Simulation summary

compound, space group, case, functional, remark, result, expt.
CoTiO3, R-3, -, PBE+D3, D3 may have made this false, volume 10.2 Å3/atom, volume 10.27 Å³/atom (diffraction)
europium(III) tungstate (Eu2W3O12), #15, -, r2SCAN, -, net spin moment 0.71 μB per atom, -
sodium (Na), #229, -, "r²SCAN, at 300 K with vibrations", -, volume 39.6 Å3/atom, "volume 37.98 Å³/atom (78 K, diffraction)"
alpha-magnesium bismuthide, #164, -, "PET-MAD, Reuss's bound at 300 K, on a structure that the potential relaxed and DFT didn't", -, K0 38 GPa, bulk modulus 38.4 GPa (resonant ultrasound spectroscopy)
hexagonal diiron phosphide, -, -, HSE06+D3, in its own antiferromagnetic order, net spin moment 0.00 μB per atom, "saturation moment per atom 0.9567 μB (hexagonal Fe2P type, magnetisation)"
Mn2SiO4, Pnma, -, r²SCAN+rVV10, -, lattice parameter a 10.467 Å; lattice constant b 6.233 Å; c-axis lattice parameter 4.882 Å, "a = 10.599, b = 6.253, c = 4.901 Å (neutron powder diffraction, on the paper's own axes)"
HgF2, Fm-3m, -, RPBE, -, volume 15.8 Å3/atom, volume 14.17 Å³/atom (diffraction)
Mn2Al3Si3O11(OH)3, P21/m, -, MS2, -, elastic stiffness c33 281 GPa; elastic stiffness c44 62.4 GPa; elastic stiffness c66 89.3 GPa, -
barium hexaboride (BaB6), #221, -, HSE06+D3, -, modulus of elasticity in shear (isotropic) 148 GPa; tensile modulus (isotropic) 339 GPa; effective isotropic Poisson ratio 0.145; elastic stiffness c11 428 GPa; elastic stiffness c12 24.6 GPa; elastic stiffness c13 24.6 GPa, Young's modulus 385.4 GPa (293 K)
MgAgAs-type hafnium nickel tin, -, -, r2SCAN, -, elastic stiffness c33 265 GPa; elastic stiffness c44 81.2 GPa; elastic stiffness c66 81.2 GPa, -
europium oxysulfate (Eu2O2(SO4)), #15, -, r2SCAN, -, μ_spin(Eu) 6.00 μB; μ_spin(O) 0.17 μB, -
Zn2MoO4(SeO3), P21, on the r2SCAN structure, GLLB-SC, -, calculated lowest direct bandgap 5.74 eV, -
gurimite (barium orthovanadate), -, -, r²SCAN+D4, -, lattice parameter a 5.772 Å; c-axis lattice parameter 21.295 Å, "a = 5.791, c = 21.321 Å (diffraction)"
dicopper tin trisulfide (Cu2SnS3), #9, -, HSE06, -, formation energy -0.44 eV atom⁻¹, formation enthalpy -264 kJ/mol (from its formation enthalpy from sulphides)
spinel cadmium indate, #227, -, MS2, -, formation energy -1.46 eV atom⁻¹, -
orthorhombic calcium silicon nitride, -, -, OFR2, -, lattice parameter a 5.106 Å; lattice constant b 10.159 Å; c-axis lattice parameter 14.824 Å, "a = 5.123, b = 10.207, c = 14.823 Å (150 K, X-ray diffraction, on the paper's own axes)"
covellite copper monosulfide, #194, -, vdW-DF3-opt2, "the same as without the splitting, since it is a metal in vdW-DF3-opt2", maximum phonon frequency at Γ with the non-analytical term correction 431 cm^-1, -
C15 ZrFe2, -, -, optB86b-vdW, -, elastic stiffness c33 237 GPa; elastic stiffness c44 82.8 GPa; elastic stiffness c66 82.8 GPa, -
potassium disilicate (K2Si2O5), #9, -, BEEF-vdW, -, formation energy -2.54 eV atom⁻¹, "formation enthalpy -2508.7 kJ/mol (monoclinic, 298 K)"
defect chalcopyrite zinc thiogallate, -, -, PBEsol, -, formation energy -0.75 eV atom⁻¹, -
γ′-tetrairon nitride, -, -, HSE06, -, μ_spin(Fe) 3.24 μB, "ordered moment 2.01 μB (E2_1 cubic, for Fe, 3c site)"
D022 NbAl3, I4/mmm, -, r²SCAN+D4, -, formation energy -0.48 eV atom⁻¹, -
α-arsenic tritelluride, #12, -, optB88-vdW, -, volume 29.9 Å3/atom, volume 28.47 Å³/atom (diffraction)
chalcopyrite silver aluminum telluride, -, on the r2SCAN+rVV10 structure, G0W0 from r²SCAN, -, calculated VBM–CBM gap 2.31 eV, band gap 2.27 eV
theta-Fe4Al13, C2/m, -, optB88-vdW, -, net spin moment 0.00 μB per atom, -
RbSb, #19, -, HSE06, -, calculated lowest direct bandgap 1.09 eV, band gap 0.88 eV
CsBiGeS4, #14, -, r²SCAN+rVV10, -, energy of cohesion 3.61 eV atom⁻¹, -
orthorhombic indium vanadate, -, -, B3LYP, -, volume 14.1 Å3/atom, volume 13.53 Å³/atom (diffraction)
NbRh3, #221, -, PBE, -, modulus of elasticity in shear (isotropic) 149 GPa; tensile modulus (isotropic) 374 GPa; effective isotropic Poisson ratio 0.254; elastic stiffness c11 401 GPa; elastic stiffness c12 179 GPa; elastic stiffness c13 179 GPa, -
cubic antimony(III) oxide, -, -, revPBE, -, formation energy -1.18 eV atom⁻¹, "formation enthalpy -721 kJ/mol (β, cubic)"
Na2SrGeS4, #161, on the r2SCAN structure, G0W0 from PBE, -, calculated VBM–CBM gap 4.34 eV, "band gap 3.8 eV (powder, optical absorption edge)"
skutterudite CeOs4P12, -, -, revPBE, -, net spin moment 0.00 μB per atom, -